Calculated properties

formula, symmetry, functional, volume [Å³ per atom], observed
tetragonal ordered Mg2In2.5Al0.5, "P4/mmm, No. 123", r2SCAN, 22.4, -
tetragonal Ag2InY2, "P4/mbm, No. 127", r2SCAN, 23.8, -
orthorhombic AuCaGaIn, "Amm2, No. 38", r2SCAN, 21.6, -
tetragonal AuCa2Ge4Ni3, "P-4m2, No. 115", r2SCAN, 17.0, -
orthorhombic Co5IrPt6, "Immm, No. 71", r2SCAN, 13.7, -
hexagonal Ce4NiOS6, "P63mc, No. 186", r2SCAN, 20.9, -
rhombohedral La2N, "R-3m, No. 166", r2SCAN+rVV10, 26.1, -
monoclinic In2Mg3Sn3, "C2, No. 5", r2SCAN, 25.0, -
tetragonal BaLa5Zn4, "P4/mmm, No. 123", r2SCAN, 30.9, -
HgIn4Te2Se, P2/m, r2SCAN+rVV10, 27.6, -
tetragonal GaMgPt2Sr, "I-4m2, No. 119", r2SCAN, 20.6, -
tetragonal Ba3O7Pd2, "I4/mmm, No. 139", r2SCAN, 14.6, -
triclinic C12H12CuN2O8, "P-1, No. 2", r2SCAN+rVV10, 9.1, "volume = 9.74 Å³/atom (296 K, diffraction)"
tetragonal Ag2Ca4N, "I41/amd, No. 141", r2SCAN, 23.8, -
tetragonal Ca2Cu2La, "P4/mbm, No. 127", r2SCAN, 26.5, -
orthorhombic Co6Ga5V, "Cmmm, No. 65", r2SCAN, 11.7, -
half-Heusler AuLuPb, -, r2SCAN, 25.2, -
monoclinic Na2PaPuS4, "P2/m, No. 10", r2SCAN, 23.5, -
tetragonal As2CuFeSr, "I-4m2, No. 119", r2SCAN, 19.9, -
orthorhombic KLiNp2Te4, "Cmcm, No. 63", r2SCAN+rVV10, 33.7, -
monoclinic Au3Ca3Ga8, "C2/m, No. 12", r2SCAN, 19.3, -
SrCa2Ag2Sn2, R-3m, r2SCAN, 28.6, -
Li3LuI6, C2, r2SCAN+rVV10, 32.3, -
orthorhombic CuGaNiPt, "Pmmm, No. 47", r2SCAN, 12.7, -
monoclinic Ge4PtRh, "C2/c, No. 15", r2SCAN, 17.8, -
orthorhombic GeS5Y7, "Cmcm, No. 63", r2SCAN, 22.5, -
triclinic C6H12MnN8O4, "P-1, No. 2", r2SCAN+rVV10, 9.5, "volume = 10.08 Å³/atom (293 K, diffraction)"
orthorhombic CoRh5Ti6, "Cmmm, No. 65", r2SCAN, 14.5, -
monoclinic CuGdKO3, "C2/m, No. 12", r2SCAN, 14.4, -
Gd(HF)(BF4)2F, P21/m, r2SCAN, 11.5, -
tetragonal AlCa2Rh5Si2, "P4/mbm, No. 127", r2SCAN, 15.7, -
tetragonal Ba2InMg4Si3, "P-4m2, No. 115", r2SCAN, 25.3, -